Crystal; Symmetry; Case; Theory; Remark; Theoretical band gap [eV]; expt.
Ga6PN5; P31m, No. 157; +1% (0001) biaxial strain; PBE+D2; -; 1.3; -
SnSSe; -; two-dimensional (2D) nanosheet; DFT (PBE); doubtful: the gap is so narrow that the bands may be crossed or inverted; 0.1; -
Hf2ZrSiO8; Pmm2; on the lattice of Hf2ZrTiO8; DFT (PBE); -; 1.3; -
ordered Si0.5Ge0.5; Imm2, No. 44; -0.5% (010) biaxial strain; vdW-DF2; -; 0.6; Si0.5Ge0.5 (alloy, amorphous): optical gap = 1.45 eV (film, hydrogenated a-Si,Ge:H, about 50 at.% Ge, glow discharge, Tauc plot)
cubic perovskite cesium cadmium fluoride; -; with the lattice vectors of CsHgF3; DFT (PBEsol); -; 3.0; -
Ti10CuSn6; P-31m, No. 162; [1-100]–[11-20] shear strain: +4.5%; DFT-LDA; -; 0.0; -
PbSiP2; P3m1, No. 156; -; DFT-LDA; doubtful: the gap is so narrow that the bands may be crossed or inverted; 0.0; -
VWN2; P6_3/mmc, No. 194; -; r2SCAN meta-GGA; -; 0.0; -
ordered In0.5Ga0.5N; Cm, No. 8; -; PBEsol0; -; 2.2; In0.5Ga0.5N (alloy, wurtzite, P63mc): band gap = 1.75 eV (film, 295 K, optical absorption)
ordered Ba0.5Sr0.5F2; P4/mmm, No. 123; +1% (100) biaxial strain; HSE06 hybrid DFT; -; 8.4; -
HfFe6Ga6; Immm, No. 71; +3% (001) biaxial strain; WC; -; 0.0; -
4H-silicon carbide; P6_3mc, No. 186; (0001)-plane biaxial strain: +2%, cell clamped out of plane; HSE06@PBE; -; 3.1; unstrained SiC (4-layer polytype, P63mc): band gap = 3.27 eV (optical)
Al3B5C; Amm2, No. 38; +3% (001) biaxial strain; optB86b-vdW; -; 0.0; -
zincblende zinc(II) selenide; F-43m, No. 216; -; HSEsol; -; 2.4; band gap = 2.8 eV (0 K)
YPbPTe; P4/mmm, No. 123; -; DFT (PBEsol); -; 0.0; -
CsInOS; Pmm2, No. 25; pressure: 3 GPa; PBE+D3; -; 0.3; -
SnSi7C4Ge4; P3m1; -; revTPSS; -; 0.0; -
MgCd2S3; P63mc; at 4.5 GPa; HSE06@PBE; -; 2.8; -
zinc telluride; F-43m, No. 216; +1% (001) biaxial strain; r2SCAN meta-GGA; -; 1.7; unstrained ZnTe (cubic, F-43m): band gap = 2.2 eV (298 K)
w-aluminum nitride; -; -; GW (G0W0 from PBE); -; 5.6; band gap = 6.2 eV (wurtzite, 300 K, direct)
GaSb; P4/mmm; -; rev-vdW-DF2; -; 0.0; GaSb (sphalerite, F-43m): band gap = 0.68 eV (298 K)
AuInSeTe; P3m1, No. 156; pressure: 6 GPa; PW91; -; 0.0; -
Ge5Si7; P3m1, No. 156; -; HSEsol; -; 0.7; -
LiBaP; P-62m, No. 189; -; DFT (PBEsol); -; 0.7; -